Simulation summary

r2SCAN run on Sc₃Mg₁₂Si (#11) finished: heat of formation = -0.09 eV per atom
r2SCAN run on LiY₃Pd₂ (#227) finished: volume = 22.0 A^3/atom
r2SCAN run on CaPt₂Ga₂ (#139), (114) surface finished: workfunction = 3.98 eV
r2SCAN run on NaWN₂ (#194) (remark: the magnetic order is undecided) finished: net magnetization = 0.00 μB per atom
r2SCAN run on SrZr₄Tc₃Bi (#129) finished: heat of formation = -0.54 eV per atom
r2SCAN+rVV10 run on Na₂Sr₄Be₅Si₅ (#160) finished: volume = 21.0 A^3/atom
r2SCAN run on Pt₃Ga₂Si₄ (#12), (401̄) surface finished: workfunction = 4.87 eV
r2SCAN run on chalcopyrite BeSiN2 (I-42d) finished: average electron effective mass = 0.36 mₑ
r2SCAN run on ScTiN (F-43m), (111) surface finished: surface formation energy = 2.04 J m⁻²
HSE06 run on Ba₉Sn₁₁O₃₀ (#1) finished: calculated SOC-corrected band gap = 1.95 eV
r2SCAN+rVV10 run on NaTaTe₂ (#11), (103̄) surface finished: surface formation energy = 0.50 J m⁻²
HSE06 run on GdBi₁₁O₁₂(CO₃)(SO₃)₅ (#1) finished: calculated minimum direct band gap = 3.79 eV
r2SCAN run on YNiGe2 (Cmcm) finished: net magnetization = 0.00 μB per atom
r2SCAN run on ScHf4C4N (I4/mmm) finished: ρ_calc = 11.08 g/cm3, E_hull (compound itself excluded from the hull) = 23 meV atom⁻¹, cohesive energy of the solid = 7.75 eV per atom, D(E_F) = 0.11 per eV per atom
r2SCAN+U+rVV10 run on CaCo₂Te₃O₈Cl₂ (#14) finished: volume = 16.5 A^3/atom
r2SCAN run on Li2Zn5RuMo16O56 (P1) finished: volume = 18.0 A^3/atom
r2SCAN run on Ca₃Ag₃Zn₈ (#71) finished: volume = 18.9 A^3/atom
r2SCAN run on ScZrAl₁₉B₄₂ (#6), (121̄) surface (remark: perhaps lowered by a distortion) finished: surface formation energy = 1.59 J m⁻²
r2SCAN run on Ba₃SrSn₂RuO₁₀ (#36) finished: maximum local magnetic moment = 1.10 μ_B, magnetic polarization J = 0.00 T, lowest energy among non-FM spin configurations, referenced to FM = -1 meV per magnetic atom
r2SCAN+rVV10 run on Ge₃O₅(OH)₂ (#5) finished: modulus of rigidity (G) = 84 GPa, elastic modulus (E) = 201 GPa
HSE06 run on cotunnite-type SnCl₂ (#62) finished: calculated minimum direct band gap = 4.16 eV; vs experiment: band gap = 3.9 eV (300 K, diffuse reflectance)
r2SCAN run on K2MgNiCu3F2 (P4/nmm), (001) surface, no spin finished: surface formation energy = 0.15 J m⁻²
r2SCAN+rVV10 run on CsLa₂Ti₆Bi₁₀ (#69) finished: volume = 27.8 A^3/atom
r2SCAN run on Ni₆IrZn₃Ga₂ (#1) finished: E_hull (compound itself excluded from the hull) = 27 meV atom⁻¹, D(E_F) = 0.43 per eV per atom
r2SCAN+rVV10 run on Be3SiO (C2/c) finished: bulk elastic modulus = 97 GPa
r2SCAN run on ordered BeTe₀.₂₅Se₀.₇₅ (#31) finished: ρ_calc = 4.49 g/cm3, E_hull (compound itself excluded from the hull) = 30 meV atom⁻¹, cohesive energy of the solid = 3.92 eV per atom
HSE06 run on Li₃NbO₄ (#121) finished: heat of formation = -2.47 eV per atom
r2SCAN+U run on CuRu2O6 (Immm) finished: bulk elastic modulus = 197 GPa
HSE06 run on Cs₆Cu₁₂ScTi₂Mo₂ReTe₈Se₁₂S₄ (#5) finished: calculated band-gap energy = 0.74 eV
r2SCAN run on Pd5Ge3 (C2/c), (20-1) surface finished: surface formation energy = 1.11 J m⁻²
r2SCAN run on DyOBr (#129) (remark: 4f moments left out) finished: net magnetization = 0.00 μB per atom; vs experiment: saturation moment per atom = 3.067 μB (tetragonal layered, DyOCl-type, single crystal, in a saturating field, 2 K, isothermal magnetisation)
HSE06 run on CsNbTeO₆ (#74) finished: net magnetization = 0.00 μB per atom